DFT results

We ran SevenNet-l3i5 (machine-learned potential) on Ag1 W1 (Cmmm) and found that its formation energy is 0.70 eV/atom.
When C2 Nb1 Ta1 (P4/mmm) is calculated with SevenNet-0 (machine-learned potential), the bulk modulus is 307 GPa.
When Al2 Co1 Ir1 (P4/mmm) is calculated with optB86b-vdW (remark: doubtful: it includes the strain energy of another functional's geometry), the formation energy is -0.78 eV/atom.
When Co4 Cu1 Pd1 (P4/mmm) is calculated with vdW-DF, the density of states within about 0.2 eV of the Fermi level is 1.470 states/eV per atom, the spin polarisation near the Fermi level is -79.46 % and the largest spin moment on one atom is 1.847 μB.
When PrBi2O4I (P4/mmm) is calculated with PBEsol, the density of states within about 0.2 eV of the Fermi level is 1.048 states/eV per atom, the spin polarisation near the Fermi level is 97.01 % and the largest spin moment on one atom is 1.795 μB.
We ran revPBE on Mo1 Nb2 O8 Zr1 (Pmm2) (+3% uniaxial strain along [010]) (remark: doubtful: the cells may be in different spin or electronic states, so their differences needn't come from the stated change) and found that its magnetic moment is 0.15 μB/atom.
We ran MEAM (force field) on Mo (Fm-3m) and found that its energy relative to the bcc structure is 165.6 meV/atom.
When Ta2GeC (P3m1) is calculated with SevenNet-l3i5 (machine-learned potential), the lowest optical phonon at the zone centre (negative if imaginary) is 20.19 cm⁻¹.
When Bi6 Ga1 In5 (P-4m2) is calculated with PET-OMAD-S (machine-learned potential), the lowest optical phonon at the zone centre (negative if imaginary) is 24.12 cm⁻¹.
We ran PBE on LaYGa2Se6 (R32) (at 15 GPa) and found that its volume is 20.4 Å³/atom.
We ran LAK on Ta2O5 (Pmmn) (on the lattice of V2O5) and found that its calculated band gap is 3.60 eV. Experimentally, unstrained Ta2O5 (Amm2) has a band gap of 4.0 eV (powder, diffuse reflectance).
When Ca1 Mo1 O6 Sr2 (Fm-3m) (at 4.5 GPa) is calculated with PBE, the lattice constant a is 8.226 Å, the density is 4.860 g/cm³, the mean distance to the nearest neighbour is 2.139 Å, the shortest distance from O to its first shell of neighbours is 1.910 Å, the longest distance from O to its first shell of neighbours is 1.910 Å and the change in volume is -3.520 %.